{"compound": "MgZnO2", "space_group": "R-3m", "method": "rSCAN", "E_f [eV per atom]": -2.31}
{"compound": "K4ZnP2", "space_group": "R-3m", "system": "(0001) biaxial strain, ε = +1%", "method": "revPBE", "atomic volume [Å³ per atom]": 36.1, "experimental value": "unstrained K4ZnP2 (R-3m): volume = 34.53 Å³/atom (diffraction)"}
{"compound": "Mn3Ir", "space_group": "P63/mmc", "system": "-2.25% uniaxial strain along [1-100]", "method": "GGA-PBE", "D(E) averaged from about 0.2 eV below to about 0.2 eV above EF [states/eV per atom]": 1.104, "energy difference ΔE with respect to the unstrained lattice [meV atom⁻¹]": 7.309, "uniaxial stress σ (positive in tension) [GPa]": -9.250}
{"compound": "Ti2SiO2", "space_group": "I-4m2", "method": "DFT-LDA", "remark": "without LO-TO splitting", "highest phonon wavenumber at q = 0 (without LO–TO splitting) [1/cm]": 694}